Calculated properties

compound; symmetry; system; theory; remark; calculated lowest direct bandgap [eV]; measured
alpha-ZnCl2; -; -; r2SCAN+D3(BJ); -; 4.582; -
NaLiTaNbO6; #146; (0001)-plane biaxial strain: -0.8%; HSE06@PBE; -; 5.175; -
In2Al2GaAs5; #5; -; HSE06@PBE; -; 1.438; -
Cs2S3; Cmc21; -; DFT-PBEsol; -; 1.348; -
NaC; I41/acd; -; HSE06@PBE; -; 4.732; -
zinc-blende SnC; -; -; GW (G0W0@PBE); -; 1.246; -
ScZnInO4; #160; (0001)-plane biaxial strain: +2%; DFT (LDA); -; 1.779; -
InGaAs2; #156; lattice fixed to that of InGaSb2; PBE0; doubtful: the run may have ended in a false, metastable or unconverged electronic or spin state; 0.614; Ga0.5In0.5As (alloy, F-43m): band gap = 0.72 eV (polycrystal, 300 K, direct, n = 5e16 to 2.5e18 cm-3, photoconductivity)
GeSi5N8; Pm; -1% biaxial strain in the (001) plane; DFT-PBE; -; 4.330; -
rock-salt SrS; #225; pressure: 6 GPa; DFT (LDA); -; 2.556; SrS (NaCl type, Fm-3m) at ambient pressure: smallest direct gap = 4.83 eV (single crystal, 2 K, direct gap at X point)
GaAl3N4; #8; (001)-plane biaxial strain: -1%; PBE+D3; -; 3.670; Al0.75Ga0.25N (alloy, wurtzite, P63mc): band gap = 5.25 eV (film, 300 K, deep-UV photoluminescence)
hexagonal La2O3; -; +1.5% axial strain along [1-100] at fixed cross-section; DFT (LDA); -; 3.810; La2O3 (C-form, Ia-3): optical gap = 5.6 eV (film, onset of strong absorption, UV absorption edge)
stannite Cu2ZnGeSe4; -; -; hybrid DFT (HSE06); -; 0.497; Cu2ZnGeSe4 (I-4): band gap = 1.38 eV (powder, diffuse reflectance)
Ta3NbO10; #38; (001)-plane biaxial strain: -1.2%; DFT (r2SCAN); -; 3.393; -
AgCuS; #62; +1.5% axial strain along [010] at fixed cross-section; DFT-PBE; -; 0.663; unstrained AgCuS (room-temperature orthorhombic (beta), Cmc21): band gap = 1.25 eV (powder, 300 K, diffuse reflectance)
Zr2S3Se; #156; -; HSE06@PBE; -; 2.104; -
wurtzite BAs; #186; -; GW (G0W0@LDA); -; 2.815; BAs (zinc blende, F-43m): smallest direct gap = 4.12 eV (300 K, spectroscopic ellipsometry)
InAlO3; #161; (0001)-plane biaxial strain: +1%; HSE06@PBE; -; 3.687; -
CdZn3O4; #6; -1% uniaxial strain parallel to [010]; HSE06@PBE; -; 1.940; CdZn3O4 (alloy, P63mc): band gap = 2.46 eV (film, near-band-edge luminescence)
MgCd2ZnO4; #156; (0001)-plane biaxial strain: -4.5%; HSEsol; -; 1.144; -
Al3NP2; #156; -; DFT-PBE; doubtful: the gap is so narrow that the bands may be crossed or inverted; 0.093; -
BaSrTi2O6; #6; pressure: 4 GPa; PBEsol+U; doubtful; 2.508; BaSrTi2O6 (alloy, Pm-3m): smallest direct gap = 3.96 eV (film, optical transmittance)
Sn2SSe3; P-3m1; -; HSE06@PBE; -; 1.461; -
CaBe2CS; #156; (0001)-plane biaxial strain: +3.6%; GW (G0W0@LDA); -; 3.555; -